Compound, Space group, Case, Theory, Remark, Volume [Å³ per atom], experiment
VIr3, Pm-3m, +3% uniaxial strain along [001], SevenNet-l3i5 (machine-learned potential), -, 14, unstrained VIr3 (Pm-3m): volume = 13.85 Å³/atom (diffraction)
tetragonal Cu3Hf2Rh, P4mm, -, MACE-MPA-0 (machine-learned potential), -, 16, -
rhombohedral CsPt2Se3, R-3m, -, LDA, -, 27, -
orthorhombic AgCs4Cu3, Pmm2, -, r²SCAN+D3(BJ)-ATM, -, 38, -
cubic Ag2ScZn, Fm-3m, -, PBEsol, -, 17, -
pyrite-type SnO2, Pa-3, -, HSE06, -, 11, SnO2 (P42/mnm): volume = 11.91 Å³/atom (diffraction)
trigonal CaIrO6Rh, P312, -, r2SCAN, -, 13, -
trigonal Al2AsIn4Sb5, P3m1, -, r2SCAN, -, 32, -
ZrV3C4, Pmmm, -, r2SCAN, -, 10, -
NiPd4Bi, C2/m, -, HSE06, -, 16, -
Cd2Ge2AsP3, C2, -2% uniaxial strain along [100], vdW-DF-cx, -, 23, -
Zr4C3O, Cmmm, -, HSE06, -, 13, -
orthorhombic CaH4Pt, Immm, -, r2SCAN, -, 11, -
trigonal As2CaMn2, P-3m1, -, MS-B86bl, not the ground state, 23, -
triclinic CuC2NH2Br, P-1, -, BEEF-vdW, -, 15, "volume = 13.89 Å³/atom (120 K, diffraction)"
rhombohedral ordered GaTe0.5Se0.5, R3m, -1.5% (0001) biaxial strain, optB88-vdW, -, 28, -
AlSe, Immm, -, HSE06, -, 20, -
trigonal MgO6TeZr, P312, +2% (11-20) biaxial strain, PBEsol, -, 12, -
trigonal BrSbSe, P3m1, -, HSE06+D3, -, 30, -
triclinic O12Sc5WY, P1, -2% (001) biaxial strain, PET-OMAD-S (machine-learned potential), -, 11, -
orthorhombic Ba2O3Pd, Immm, -, GAM, -, 19, volume = 17.39 Å³/atom (diffraction)
orthorhombic Nb3Pd, Cmmm, -, r2SCAN, -, 17, -
tetragonal As2GeMg, I-42d, -, vdW-DF3-opt2, -, 25, -
tetragonal Mn2OSe, I-42d, -, PET-OMat-S (machine-learned potential), not the ground state, 20, -
triclinic CuMo2O8Y, P-1, -, PBEsol, -, 13, CuMo2O8Y (Pbca): volume = 14.91 Å³/atom (diffraction)
rhombohedral CoLa2Sn, R3m, -1.6% (11-20) biaxial strain, PBEsol, -, 23, -
MgTlAs, P4/nmm, -, LDA, -, 23, -
cubic ordered ZnS0.25Se0.75, P-43m, -, PET-OMAD-S (machine-learned potential), -, 22, -
tetragonal BaN2Ti, P4/nmm, -, WC, -, 16, -
hexagonal MoNiRu2, P-6m2, 3 GPa, HSEsol, -, 13, -
Y2CuTe, R3m, -, rev-vdW-DF2, -, 27, -
monoclinic Al3CoCu2, C2/m, -, MACE-MPA-0 (machine-learned potential), -, 13, -